C4H4N8O2 (P21/c, No. 14) (+2.4% strain along [001], no Poisson relaxation) was studied in HISS (remark: doubtful), where its m_e* equals 4.51 m₀. Within PBEsol, NiMn4Ta5 (P4/mmm, No. 123) (at p = 12 GPa) is found to have a volume per atom of 13.3 A^3/atom. Within GW (G0W0@HSE06), delafossite copper gallium oxide (R-3m, No. 166) is found to have a calculated E_g of 2.86 eV. As measured, it has a band gap of 2.55 eV (powder, optical absorption). Within mBEEF, ordered Mg0.75Hg0.25Se (Pmm2, No. 25) is found to have an E_f of -1.11 eV atom⁻¹. Within PBEsol, BaSrTi2O6 (BST50) (Imm2, No. 44) is found to have a volume per atom of 12.3 A^3/atom. PbTi3O7 (P21/m) (+3% uniaxial strain along [010], other dimensions held) was studied in r2SCAN, where its energy difference ΔE with respect to the unstrained lattice equals 9.545 meV atom⁻¹ and its uniaxial stress (tension positive) equals 8.422 GPa. Within r2SCAN, In3Al4As4Sb3 (R3m) is found to have an E_f of -0.36 eV atom⁻¹. Zr2Hf2CN3 (R-3m, No. 166) was studied in LAK, where its D(E) averaged from about 0.2 eV below to about 0.2 eV above E_F equals 0.292 states/eV per atom. VAsSiO (Pmma, No. 51) was studied in PBEsol+DMFT, where its largest persistent d-electron local moment in the paramagnet equals 1.672 Bohr magnetons and its largest unscreened (instantaneous) d-shell local moment equals 2.352 Bohr magnetons. Within LAK, SnSr6SiO2 (P4/mmm, No. 123) (at the lattice parameters of Ca6SnSiO2) is found to have a D(E) averaged from about 0.2 eV below to about 0.2 eV above E_F of 0.031 states/eV per atom. Rb3Cl2Br (P-3m1, No. 164) was studied in PBEsol (remark: without LO-TO splitting), where its ω_max(Γ) equals 146 cm^-1. Within HSE06+BSE, Rn (P63/mmc, No. 194) is found to have an exciton binding energy (lowest direct state) of 1.093 eV, a lowest bright exciton energy of 4.972 eV and an index of refraction at 589 nm (excitons included) of 1.694. Within RPA@r2SCAN, Zr2ZnAl (P4/mmm) (remark: doubtful: it includes the strain energy of another functional's geometry) is found to have an E_f of -0.36 eV atom⁻¹. Y2CuO4 (I4/mmm) was studied in r2SCAN, where its K_0 equals 161 GPa. Within LDA, Pt2ZrSi2 (I4/mmm, No. 139) is found to have an E_f of -0.87 eV atom⁻¹. Within WC, Cd2ZnS2Se (P3m1) (at 3 GPa) is found to have a m_e* of 0.10 m₀. Na3Mn2BiO6 (C2) (+2.25% biaxial strain in the (001) plane) was studied in PBEsol, where its volume per atom equals 12.6 A^3/atom. Sn2Cu3Co3 (Pmmm, No. 47) (uniaxial strain ε = +1% along [010]) was studied in PBEsol, where its distance from Sn to its farthest first-shell neighbor equals 2.679 angstrom and its average transverse strain equals -0.352 %. Sc5InGaN7 (R3m) was studied in r2SCAN, where its harmonic mean of the directional hole effective masses equals 0.511 m₀. Fe3MnB4 (Pmm2, No. 25) was studied in MS-B86bl, where its calculated E_g equals 0.00 eV. S7O6F30 (R-3, No. 148) was studied in rVV10, where its calculated smallest valence-to-conduction band gap at the same k-point equals 2.561 eV. Al2ZnPt5 (Cmmm, No. 65) was studied in PET-OMat-S (machine-learned potential), where its K_0 equals 196 GPa. Within MACE-MPA-0 (machine-learned potential), Cd2Ca5 (C2/c, No. 15) (remark: doubtful: it relaxed to a cell whose proportions differ from the given one's by over 8%) is found to have a G_VRH of 6.28 GPa, a Hill-averaged Young's modulus of 17.07 GPa, a Hill-averaged Poisson ratio of 0.358, a polycrystalline P-wave velocity of 3.156 km s⁻¹, a transverse acoustic velocity v_T in polycrystalline form of 1.482 km s⁻¹ and a Θ_D (elastic) of 151.4 K. Within LDA, AgF2H (R-3m, No. 166) ((0001)-plane biaxial strain: +1%) is found to have an energy difference ΔE with respect to the unstrained lattice of 0.206 meV atom⁻¹ and a half-trace of the in-plane stress tensor (compression negative) of 0.290 GPa. Within PBEsol, GaFe2AgTe4 (C2, No. 5) is found to have a D(E) averaged from about 0.4 eV below to about 0.4 eV above E_F of 0.958 states/eV per atom, a spin polarisation in the vicinity of the Fermi level of -51.42 %, a highest spin moment of any atom of 2.882 Bohr magnetons and a ΔE vs. I-42m order of -2.587 meV atom⁻¹. Ru2MnAs (P4/mmm, No. 123) (magnetic ordering: 120° spiral) was studied in HSE06, where its magnetic moment equals 0.00 μB/atom. Within HSE06, TiScN2 (P4/mmm, No. 123) is found to have a D(E) averaged from about 0.2 eV below to about 0.2 eV above E_F of 0.200 states/eV per atom and a mean Fermi speed of 8.962 10⁵ m/s. Sc3SnN2 (P63/mmc) was studied in LDA, where its calculated E_g equals 0.00 eV. Ba2ZrPbO6 (P4/mmm) was studied in PBEsol, where its K_0 equals 142 GPa. HgCd7SeTe7 (R3m, No. 160) was studied in vdW-DF2 (remark: doubtful: it includes the strain energy of another functional's geometry), where its E_f equals -0.36 eV atom⁻¹. Ga2Sb2Te5Se (P1, No. 1) was studied in PET-OMat-S (machine-learned potential) (remark: without LO-TO splitting), where its ω_max(Γ) equals 230 cm^-1. Within MACE-MPA-0 (machine-learned potential), In2La4O (I4/mmm, No. 139) is found to have a K_0 of 52 GPa.